Computed values

KScBr4 (Cmmm) by HSE06 => theoretical band gap 3.78 eV
HfVN2 (Pmmn), (001) surface, 15.3 Å film by PBE => DOS near EF (about ±0.2 eV) 0.520 states/eV per atom
NiCuSi (F-43m), neutral Si vacancy (VSi), 24-atom supercell, referenced to the pure elements by PBEsol => E_f 3.21 eV
W7Mo (C2/m), neutral Mo vacancy, 32-atom cell by r2SCAN => mean outward displacement of first-shell atoms from the defect site -0.017 angstrom, maximum change in position of a host atom 0.033 angstrom
alpha-PbF2 (Pnma), (010) surface, 5.8 Å film by PBEsol => CBM depth below vacuum 1.78 eV
ordered AlP0.75Sb0.25(11-20) slab (R3m), slab thickness = 4.0 Å by PBEsol => average distance from each atom to its closest neighbor 2.338 angstrom, slab thickness between the outermost nuclei 3.111 angstrom, minimum interatomic distance 2.291 angstrom
InGa3Se2S2 (P3m1) by MACE-MPA-0+D3(BJ) (machine-learned potential) => enthalpy of formation -0.62 eV per atom
rock salt yttrium monobismuthide(001) slab, slab thickness = 12.7 Å by PBE => DOS near EF (about ±0.2 eV) 0.144 states/eV per atom
Na2TaNbO6 (R3) by HSEsol => theoretical band gap 4.06 eV
SiH (P-3m1), two-dimensional crystal, 4 ML by r2SCAN+rVV10 => cleavage energy 0.18 J m⁻²
FeS, Au substituting for Fe in a sheet, 12.5% Au by PBE => workfunction 4.66 eV
Pt8GeSi3 (C2/m), neutral Ge-on-Si antisite (site 2 of 2), 24-atom cell, from the pure elements by PET-OMat-S (machine-learned potential) => E_f 0.96 eV
zinc blende gallium(III) nitride by PET-MAD-S 1.6 (machine-learned potential) => cell volume per atom 11.4 Å³ per atom; vs experiment: GaN (P63mc): volume = 11.52 Å³/atom (diffraction)
BaTiNi2Sb2 (R3m) by MACE-MPA-0 (machine-learned potential) => bulk elastic modulus 66 GPa
ordered In1.5Al0.5O3 (R3) by PBEsol+D3(BJ) => theoretical max. energy gap near EF 1.674 eV, theoretical E_gap (HOMO-LUMO) 1.674 eV
TaWS4 (Cm), two-dimensional crystal, 1-layer-thick film by PBE+D3(BJ) => enthalpy of formation -0.96 eV per atom
indium(II) sulfide (P-6m2), two-dimensional crystal, 2 ML by PBE0@PBE => theoretical direct band gap 2.829 eV; vs experiment: bulk InS (orthorhombic, Pnnm): smallest direct gap = 2.58 eV (single crystal, 10 K, optical absorption)
bismuth telluride iodide (P6_3mc), two-dimensional crystal, 1-layer-thick film by rVV10 => me* 0.18 m_0
silicon(IV) sulfide (P4_2/nmc), two-dimensional crystal, 1-layer-thick film by HSE06@PBE => theoretical band gap 2.79 eV
CuPt-ordered GaP0.5As0.5 by HSE06@PBE => theoretical direct band gap 1.805 eV; vs experiment: GaP0.5As0.5 (alloy, F-43m): smallest direct gap = 2.04 eV (polycrystal, 1e+17 carriers per cm³, 300 K, electroreflectance)
molybdenum diphosphide (C2/m) by PBEsol => enthalpy of formation -0.62 eV per atom
hexagonal cadmium(II) sulfide(10-10) slab, slab thickness = 14.5 Å by Stillinger-Weber (force field) => surface energy σ 0.80 J m⁻²
CaMnBi2(100) slab (P4/nmm), slab thickness = 9.0 Å by PBE (remark: not the ground state) => DOS near EF (about ±0.2 eV) 0.649 states/eV per atom, spin polarization near the Fermi level 24.64 %, largest atomic spin magnetic moment 3.206 Bohr magnetons
PbSiGeSn (Pmm2) by PBEsol => cell volume per atom 29.0 Å³ per atom